First-principles data

Crystal, Symmetry, System, Theory, Result, experiment
AlB2-type TiB2, -, -, DFT (PBEsol), modulus of rigidity 269 GPa; E 604 GPa, "shear modulus = 230 GPa (300 K), Young's modulus = 560 GPa (hexagonal)"
BaS2, "C2/c, monoclinic", -, r2SCAN+rVV10, depth of the hole polaron level 0.60 eV; STH binding energy 0.21 eV, -
ordered Cd0.2Zn0.8S, "P3m1, trigonal", -, r2SCAN+rVV10, K0 76 GPa, -
Ba17GaCr12S36, P1, (1-10) surface, DFT (r2SCAN), specific surface energy 0.67 J/m², -
ZnCd7Cu16O32, "I-4, tetragonal", -, r2SCAN+U, modulus of rigidity 56 GPa; E 149 GPa, -
SnBeAg2SeS3, "Cm, monoclinic", -, r2SCAN+rVV10, modulus of rigidity 20 GPa; E 55 GPa, -
EuCa3O4(01-18) surface, "R-3m, rhombohedral", -, r2SCAN+rVV10, specific surface energy 0.87 J/m², -
MoNa3Cl6(20-21) surface, "P-31c, trigonal", -, r2SCAN+rVV10, specific surface energy 0.30 J/m², -
Nb3Sr5O12F, "P63/m, hexagonal", -, G0W0 from r2SCAN, calculated G₀W₀ quasiparticle band gap 6.75 eV, -
Ba3Ga3NbSi2O14, P321, -, hybrid DFT (HSE06), calculated E_gap 5.21 eV, -
FeBe3Cd4Sn8P16, I-4, -, DFT (r2SCAN), modulus of rigidity 37 GPa; E 95 GPa, -
Ti3Te2, "I4/mmm, tetragonal", -, r2SCAN+rVV10, sliding energy barrier 5.97 meV/Å^2; barrier height for layer gliding (at the higher-barrier gap where there are two) 5.97 meV/Å^2, -
2H-NbLiS2, "P63/mmc, hexagonal", -, r2SCAN+rVV10, V/N 15.7 Å^3/atom, volume = 15.49 Å³/atom (diffraction)
VTiP(1 1 2) surface, "Pnma, orthorhombic", -, DFT (r2SCAN), specific surface energy 2.34 J/m², -
CdSrO2, "P4/mmm, tetragonal", -, DFT (r2SCAN), ionisation energy of a hydrogen-like donor 1.2 meV; donor Bohr radius 125.7 Å; static dielectric constant for point-charge screening 47.9, -
monoclinic Y2O3, C2/m, -, hybrid DFT (HSE06), calculated E_gap 5.61 eV, Y2O3 (Ia-3): band gap = 5.6 eV (approximate value)